First-principles data

chalcopyrite GaCuSe2
functional: r2SCAN
ρ: 5.55 g/cm3
energy above the convex hull of competing phases: -43 meV/atom
cohesive energy: 3.52 eV/atom
expt.: density 5.56 g/cm³ (chalcopyrite), cohesive energy 3.456 eV per atom (mass spectrometry)

Zn2Al2PN5 [Cc]
functional: r2SCAN+rVV10
enthalpy of formation: -1.0 eV/atom

CuSiO3 [Pmma]
functional: HSE06
calculated bandgap: 4.6 eV
expt.: CuSiO3 (dehydrated dioptase, R-3): band gap 3.52 eV (powder, 300 K, UV-VIS reflectance)

TlMn2As2 [No. 139]
functional: r2SCAN
magnetisation μ_0M computed with the r²SCAN functional: 0.00 T

SrO2(0 0 1) surface [No. 139]
functional: r2SCAN
ionization potential (IP): 5.1 eV

MnFe3AlB4 [P42mc]
functional: r2SCAN
site magnetic moment (max.): 2.10 μ_B
J_s: 1.07 T
magnitude of the spin polarization at the Fermi level: 5 %
energy change from FM to the most stable non-FM ordering: 20.2 meV per magnetic atom

BiAg5SeS3 [No. 127]
functional: r2SCAN+rVV10
magnetic moment: 0.0 μB/atom

MoCu2O6 [No. 15]
functional: r2SCAN
ρ: 4.31 g/cm3
energy above the convex hull of competing phases: 133 meV/atom
cohesive energy: 4.53 eV/atom
Fermi-level density of states: 0.05 per eV per atom